gallium sulfide (GaS) [Pnnm, orthorhombic] / r2SCAN meta-GGA / theoretical band gap: 2.14 eV; vs experiment: GaS (beta polytype, hexagonal, P63/mmc): band gap 2.59 eV (77 K)
iridarsenite (IrAs2) / HSE06 hybrid DFT / theoretical band gap: 1.31 eV; vs experiment: optical gap 1.0 eV (300 K, direct, approximate)
hafnium zirconium bromide (HfZrBr4) [P21/m, monoclinic] / HSE06 hybrid DFT / theoretical band gap: 0.97 eV
PbBiO2F [Pnma, orthorhombic] / HSE06 hybrid DFT / theoretical band gap: 3.93 eV
LaBr2Cl [P21/m, monoclinic] / HSE06 hybrid DFT / theoretical band gap: 4.82 eV
NaGaGe2O6 [C2/c] / r2SCAN+rVV10 / theoretical band gap: 3.64 eV
Ba3AsN [P63/m] / HSE06 hybrid DFT / theoretical band gap: 1.87 eV
rubidium tin iodide (Rb6SnI10) [P-31c, trigonal] / HSE06 hybrid DFT / theoretical band gap: 1.44 eV
zircon-type HfSiO4 / an optimally tuned hybrid with spin-orbit coupling / theoretical band gap: 8.51 eV; vs experiment: HfSiO4 (amorphous): band gap 6.0 eV
Sc2Ni2GeTe [R-3m, rhombohedral] / r2SCAN meta-GGA / theoretical band gap: 0.00 eV
TeO2 [P3121, trigonal] / DD-RSH-CAM with spin-orbit coupling / theoretical band gap: 4.49 eV; vs experiment: TeO2 (amorphous): optical gap 3.44 eV
BaPt(CN)4 [C2/m, monoclinic], spin polarisation off / r2SCAN meta-GGA / theoretical band gap: 3.91 eV
Na3MgSbO5 [C2/m, monoclinic] / r2SCAN meta-GGA / theoretical band gap: 3.44 eV
Ba2IBrF2 [P4/nmm, tetragonal] / r2SCAN meta-GGA / theoretical band gap: 4.74 eV
Bi2SeS2 [R3m, rhombohedral] / HSE06 hybrid DFT / theoretical band gap: 1.02 eV
MnUO4 [Imma] / HSE06 hybrid DFT / theoretical band gap: 1.45 eV